* tantalum gallium selenide Ta<sub>2</sub>GaSe<sub>2</sub> (R-3m), biaxial ε<sub>∥</sub> = +0.75%, (0001) plane: r2SCAN+D3(BJ) strain normal to the (0001) plane -0.698 %
* nickel copper antimonide Ni<sub>2</sub>CuSb (P4/mmm): SCAN+rVV10 formation energy -0.05 eV per atom
* Cd<sub>4</sub>MnPd<sub>5</sub> intermetallic (P4/mmm), AFM stacking of FM (110) layers: PBEsol density of states within about 0.4 eV of the Fermi level 0.313 states/eV per atom, largest spin moment on one atom 3.845 μB
* Co<sub>8</sub>Ni intermetallic (I4/mmm): MACE-MPA-0 (machine-learned potential) formation energy 0.01 eV per atom
* Hg2Zn5S4Se3 (R3m): r2SCAN (remark: doubtful: the gap is so narrow that the bands may be inverted) hole mass (harmonic mean over directions) 0.268 m_e
* Sc<sub>4</sub>GeAsTe<sub>2</sub> (P2/m): HSE06 volume 22.9 Å³ per atom
* Co2RhNi2Al5 (P4mm): AM05+SOC (remark: doubtful) density of states within about 0.2 eV of the Fermi level 0.560 states/eV per atom, largest spin moment on one atom 0.261 μB
* C<sub>8</sub>H<sub>14</sub>O<sub>4</sub> (P1), P = 1.5 GPa: HSE06+D3(BJ) computed smallest direct gap 6.891 eV, hole mass (harmonic mean over directions) 2.590 m_e
* molybdenum tantalum tin selenide MoTa<sub>2</sub>SnSe<sub>8</sub> (P2/m): r2SCAN+rVV10 mean distance from the Mo site to its 6 nearest neighbours 2.623 Å
* FeRhPt intermetallic (I4mm), [001]–[100] shear strain: +3.6%: PBEsol (remark: not the ground state) mean distance to the nearest neighbour 2.548 Å, shortest distance from Pt to its first shell of neighbours 2.590 Å, longest distance from Pt to its first shell of neighbours 2.804 Å
* Au<sub>6</sub>CdPb intermetallic (Pmm2): PBEsol (remark: doubtful) lattice constant a 4.764 Å
* strontium cobalt nickel oxide SrCoNi<sub>3</sub>O<sub>8</sub> (R-3m): r2SCAN density of states within about 0.4 eV of the Fermi level 0.390 states/eV per atom, spin polarisation near the Fermi level 90.56 %, largest spin moment on one atom 0.366 μB
* LiFeN (Pmn21): r2SCAN-L density of states within about 0.2 eV of the Fermi level 0.337 states/eV per atom
* MnPd intermetallic (P4/mmm), biaxial ε<sub>∥</sub> = +3%, (001) plane: PBEsol+SOC (remark: not the ground state) net magnetic moment 2.20 μB per atom
* In<sub>3</sub>P<sub>2</sub>As (I4/mmm): PET-OMat-S (machine-learned potential) shear modulus (Hill average) 27.80 GPa, Young's modulus (Hill average) 72.35 GPa, elastic constant C11 98.18 GPa, elastic constant C12 58.78 GPa, elastic constant C13 26.15 GPa, elastic constant C33 127.4 GPa
* barium iron tantalate (Ba<sub>2</sub>FeTaO<sub>6</sub>) (P4/mmm), biaxial ε<sub>∥</sub> = +0.8%, (001) plane: GAM (remark: not the ground state) density of states within about 0.2 eV of the Fermi level 0.180 states/eV per atom, spin polarisation near the Fermi level -71.80 %, largest spin moment on one atom 3.870 μB, energy relative to the unstrained cell 1.133 meV/atom, mean in-plane stress, positive in tension 1.911 GPa
* K3TaSeTe3 (R3m): MACE-MPA-0 (machine-learned potential) volume 39.7 Å³ per atom
* titanium iron antimonide TiFeSb (P6<sub>3</sub>mc): SevenNet-0 (machine-learned potential) (remark: doubtful: it relaxed to a cell whose proportions differ from the given one's by over 8%) shear modulus (Hill average) 27.39 GPa, Young's modulus (Hill average) 76.62 GPa, elastic constant C11 162.7 GPa, elastic constant C12 132.5 GPa, elastic constant C13 93.30 GPa, elastic constant C33 173.4 GPa
* TaTiW<sub>2</sub> intermetallic (Pm-3m): PBEsol formation energy 0.00 eV per atom
* Tl<sub>5</sub>Sn<sub>3</sub> intermetallic (P4/mmm): r2SCAN formation energy 0.08 eV per atom
* lead tin selenide Pb<sub>7</sub>SnSe<sub>8</sub> (Fm-3m): PET-MAD-S 1.6 (machine-learned potential) formation energy -0.65 eV per atom
* 3R-MoS2 (R3m), +6.75% shear strain between [11-20] and [0001]: rev-vdW-DF2 hole mass (harmonic mean over directions) 0.745 m_e, energy relative to the unstrained cell 4.476 meV/atom, shear stress 1.153 GPa [lab value: unstrained MoS2 (2H, P63/mmc): hole mass 0.8 m_e (in the basal plane, 20 K, ARPES)]
* titanium niobium vanadium nitride TiNbV<sub>2</sub>N<sub>4</sub> (P4/mmm), +2% biaxial (110) strain at constant perpendicular cell length: MVS computed band gap 0.00 eV
* HfMnCoPt intermetallic (Pmmm), biaxial ε<sub>∥</sub> = -1%, (001) plane: PBEsol+SOC density of states within about 0.2 eV of the Fermi level 0.613 states/eV per atom, largest spin moment on one atom 3.064 μB, largest orbital moment on one atom, in size 0.041 μB
* C<sub>5</sub>H<sub>5</sub>NO<sub>3</sub>S (P2<sub>1</sub>/c), P = 4 GPa: TASK computed smallest direct gap 3.517 eV
* dicopper telluride (Cu<sub>2</sub>Te) (Cmcm): PET-MAD-S 1.6 (machine-learned potential) (remark: doubtful: it includes the strain energy of another functional's geometry) energy relative to the C2/m structure 67.31 meV/atom
* cobalt tungsten germanide Co<sub>2</sub>WGe<sub>2</sub> (I4/mmm): LDA density of states within about 0.2 eV of the Fermi level 0.866 states/eV per atom
* perfluoromethane (CF<sub>4</sub>) (C2/c), P = 2 GPa: HISS computed smallest direct gap 13.95 eV
* Ag3VF7 (Cm): MS-PBEl largest spin moment on one atom 1.070 μB
* lacunar spinel Ti<sub>4</sub>GaS<sub>8</sub>: MS0 volume 19.1 Å³ per atom
* silver aluminium oxide (AgAlO<sub>2</sub>) (R-3m), at the lattice parameters of AgGaO<sub>2</sub>: PBEsol computed band gap 1.33 eV [lab value: unstrained AgAlO2 (R-3m): optical gap 3.6 eV (powder, diffuse reflectance)]
* Hf<sub>3</sub>Pt<sub>2</sub>NiAl<sub>3</sub> intermetallic (P-62m): AM05+SOC computed band gap 0.00 eV